Calculated properties

hcp Ag, initially HCP / DFT-PBEsol / ρ(300 K) 1.9 micro-ohm cm; vs measured: Ag (Fm-3m): resistivity 1.6 μΩ cm (bulk)
body-centered cubic Mo, +2.25% [110]/[001] shear strain / DFT (r2SCAN) / N(E) within ~0.2 eV of E$_{F}$ 0.568 states/eV per atom / mean magnitude of the group velocity on the Fermi surface 8.322 10⁵ m/s / unscreened plasma energy averaged over polarisation directions 8.710 eV / bulk resistivity × MFP, directional mean 6.172 10⁻¹⁶ Ω m² / elastic strain energy 2.704 meV/atom / tangential stress 2.571 GPa; vs measured: Mo (Im-3m): product of resistivity and mean free path 6.2 10⁻¹⁶ Ω m² (film, 295 K, by Fuchs' model, Fuchs-Sondheimer fit of resistivity against thickness); unstrained Mo (Im-3m): plasma energy 7.2 eV (295 K, Drude fit)
NiAs-type IrSn / DFT-PBE / N(E) within ~0.2 eV of E$_{F}$ 0.405 states/eV per atom / mean magnitude of the group velocity on the Fermi surface 7.739 10⁵ m/s
TaMoN$_{2}$ in P$\bar{6}$m2, no. 187 / DFT-PBEsol / bulk resistivity × MFP, directional mean 8.734 10⁻¹⁶ Ω m² / (ρλ)_ab 9.086 10⁻¹⁶ Ω m² / ρλ product along [001] 8.107 10⁻¹⁶ Ω m² / Poisson's ratio (Hill) 0.271 / polycrystalline longitudinal sound velocity 7.147 km/s / transverse wave speed c$_{T}$ in a polycrystalline solid 4.008 km/s
sphalerite ZnTe, -1% equibiaxial strain in (110) / DFT-PBEsol / electron effective mass m* 0.09 m_e; vs measured: unstrained ZnTe (F-43m): electron mass 0.12 m_e (average weighted mass)
rutile-type SiO$_{2}$, uniaxial strain ∥ [110]: +2%, transverse dimensions constant / GW (G0W0@PBE) / calculated direct band gap 7.914 eV; vs measured: unstrained SiO2 (P42/mnm): optical gap 8.75 eV (single crystal, 290 K, optical absorption threshold)
Cu$_{3}$NbSe$_{4}$ in P$\bar{4}$3m, no. 215, at the lattice parameters of Cu$_{3}$NbS$_{4}$ / hybrid DFT (HSE06) / calculated electronic band gap 2.12 eV; vs measured: unstrained Cu3NbSe4 (P-43m): band gap 2.14 eV (powder, optical absorption)
zircon-type HfSiO$_{4}$ / hybrid DFT (HSE06) / calculated electronic band gap 7.28 eV; vs measured: HfSiO4 (amorphous): band gap 6.0 eV
AuCu I, +0.5% equibiaxial strain in (001) / EAM (force field) (remark: without LO-TO splitting) / highest Γ-point phonon frequency 197 cm⁻¹
rock-salt CaTe in Fm-3m, +2% biaxial strain in the (001) plane / DFT (r2SCAN) / volume per atom 33.7 Å³ per atom; vs measured: unstrained CaTe (Fm-3m): volume 31.93 Å³/atom (diffraction)
NbN in I4$_{1}$md, no. 109 / DFT-PBEsol / elastic stiffness c33 654.4 GPa / elastic stiffness c44 227.8 GPa / Poisson's ratio (Hill) 0.204 / polycrystalline longitudinal sound velocity 8.981 km/s / transverse wave speed c$_{T}$ in a polycrystalline solid 5.475 km/s / elastic Debye temperature θ$_{D}$ 818.3 K; vs measured: NbN (hexagonal epsilon-NbN, P63/mmc): Poisson's ratio 0.272 (ceramic, 300 K, ultrasonic interferometry), longitudinal speed of sound 8.77 km/s (ceramic, 300 K, ultrasonic interferometry), transverse speed of sound 4.91 km/s (ceramic, 300 K, ultrasonic interferometry), Debye temperature 738 K (ceramic, 300 K, from elastic constants, ultrasonic interferometry)
AlB2-type ZrB2 in P6/mmm, at 10 GPa / DFT (LDA) / volume per atom 9.6 Å³ per atom; vs measured: ZrB2 (P6/mmm) at ambient pressure: volume 10.18 Å³/atom (diffraction)
antifluorite Li$_{2}$O / DFT-PBEsol / Poisson's ratio (Hill) 0.166 / polycrystalline longitudinal sound velocity 9.379 km/s / transverse wave speed c$_{T}$ in a polycrystalline solid 5.937 km/s / elastic Debye temperature θ$_{D}$ 970.7 K
rocksalt BaS, +1% equibiaxial strain in (001) / PBE+D3(BJ)+SOC / direction-averaged hole mass m$_{h}$ (harmonic mean) 0.567 m_e
In2AlN3 in P-3m1 / DFT-PBEsol / volume per atom 11.1 Å³ per atom
Au$_{2}$Al$_{3}$Ga in Pn$\bar{3}$m, no. 224 / PET-OMAD-S (machine-learned potential) / G$_{VRH}$ 28.67 GPa / VRH-averaged elastic modulus E 78.32 GPa / highest phonon frequency at q = 0 for the cell used in the calculation 290.1 cm⁻¹ / mixing enthalpy with respect to Fm$\bar{3}$m AuGa$_{2}$ and Fm$\bar{3}$m AuAl$_{2}$ 5.812 meV/atom / Poisson's ratio (Hill) 0.366 / polycrystalline longitudinal sound velocity 4.042 km/s